Q: What does mBJ give for P substituting for O in Na3OCl (Pm-3m) (25% P)?
A: The theoretical largest gap near E_F is 3.624 eV and the theoretical electronic gap between occupied and empty levels is 0.000 eV.

Task: estimate the HSE06@PBE result for a 2D sheet of WMoS4 (Pm, no. 6) (1L nanosheet).
Answer: theoretical lowest direct band-gap energy E_dir 2.372 eV
Experimentally, bulk WMoS4 (alloy, P63/mmc) has a smallest direct gap of 1.92 eV (80 K, reflectance).

Q: What does PBE+D3(BJ) give for antimony(III) selenide (Pnma, no. 62)?
A: The theoretical largest gap near E_F is 0.772 eV and the theoretical electronic gap between occupied and empty levels is 0.772 eV.
As measured, it has a band gap of 1.2 eV (orthorhombic, 0 K, approximate).

Task: estimate the DFT-PBE result for LaTi2TaO8 (I-4m2, no. 119).
Answer: theoretical energy band gap 2.54 eV

Task: estimate the DFT-r2SCAN result for the (110) surface plane of ScAg2 (I4/mmm, no. 139) (d_slab = 5.0 Å) (remark: doubtful: it includes the strain energy of another functional's geometry).
Answer: E_surf 1.17 J m-2

Task: estimate the PBE+D3(BJ) result for Li2Zn2AsP (P-4m2, no. 115) (remark: doubtful: it includes the strain energy of another functional's geometry).
Answer: ΔE_mix vs. F-43m LiZnP and F-43m LiZnAs 4.455 meV/atom

Q: What does DFT-PBE give for a neutral vacancy on the P sublattice in SnPN3 (Amm2, no. 38) (30-atom host supercell) (remark: doubtful: the moment doesn't fit the electron count, so bands are partly filled on this k-mesh)?
A: The theoretical largest gap near E_F is 0.878 eV and the theoretical electronic gap between occupied and empty levels is 0.000 eV.

Task: estimate the LAK result for the (001) surface plane of β-antimony(III,V) oxide (C2/c, no. 15) (d_slab = 11.7 Å).
Answer: electron work function 6.62 eV

Q: What does DFT-PBEsol give for the (001) surface plane of Ta4InTe4Se4 (F-43m, no. 216) (d_slab = 11.0 Å)?
A: The electron work function is 4.60 eV.

Task: estimate the HSE03 result for a 2D sheet of TlGaGe2Te2 (R3m, no. 160) (1L nanosheet) (remark: doubtful).
Answer: ionization potential (IP) 5.20 eV

Q: What does DFT-PBEsol give for the (0001) surface plane of 2H-elemental silver (d_slab = 4.7 Å)?
A: The electron work function is 4.66 eV.
Experimentally, Ag (Fm-3m) has a work function of 4.26 eV (pure bulk).

Task: estimate the HSE06@PBE result for a 2D sheet of aluminum trichloride (C2/m, no. 12) (2-layer stack).
Answer: conduction band minimum below the vacuum level 2.00 eV

Task: estimate the DFT-PBE result for the (11-20) surface plane of Ta2CAl (R-3m, no. 166) (d_slab = 7.7 Å) (remark: doubtful: it includes the strain energy of another functional's geometry).
Answer: E_surf 2.64 J m-2

Task: estimate the rev-vdW-DF2 result for a neutral vacancy on the Ge sublattice (site 1 of 2) in ScGe2SbTe5 (P3m1, no. 156) (36-atom host supercell).
Answer: average displacement of first-nearest-neighbor atoms away from the defect site -0.047 Å and maximum host-atom displacement 0.347 Å

Task: estimate the DFT-PBEsol result for the (001) surface of PdTe2 (Pa-3) (9.8 Å film).
Answer: E_surf 0.43 J m-2

Q: What does MACE-MPA-0 (machine-learned potential) give for the (11-20) surface of In3PAsSb (P3m1) (6.5 Å film)?
A: The E_surf is 0.43 J m-2.

Q: What does DFT-r2SCAN give for the (010) surface plane of GeSiO4 (Cmmm, no. 65) (d_slab = 12.3 Å)?
A: The E_surf is 1.23 J m-2.

Task: estimate the DFT-PBE result for Ga2AlAs2Sb (P3m1, no. 156).
Answer: mean atomic volume 25.8 Å^3/atom

Task: estimate the DFT-PBE result for the (100) surface plane of Fe5Ni (Cmmm, no. 65) (d_slab = 4.0 Å).
Answer: magnetic moment per atom 2.45 μ_B/atom

Q: What does DFT-r2SCAN give for Li2Ga (Cmcm, no. 63)?
A: The density of states within about 0.4 eV of the Fermi energy is 0.224 states/eV per atom.

Task: estimate the DFT-PBE result for the (0001) surface plane of trigonal tellurium (P3_221, no. 154) (d_slab = 11.9 Å).
Answer: ionization potential (IP) 5.19 eV
Experiment gives Te (P3121) an ionisation energy of 4.9 eV (photoemission threshold).

Task: estimate the PET-MAD-S 1.6 (machine-learned potential) result for the (11-20) surface plane of molybdenum monophosphide (P-6m2, no. 187) (d_slab = 8.1 Å).
Answer: E_surf 2.57 J m-2

Q: What does DFT-PBEsol give for HfCoNiSi2 (C2/m, no. 12)?
A: The theoretical energy band gap is 0.00 eV.

Q: What does DFT (LDA) give for Na4CuPdF8 (P-1)?
A: The maximum atom-resolved spin moment is 0.686 μ_B.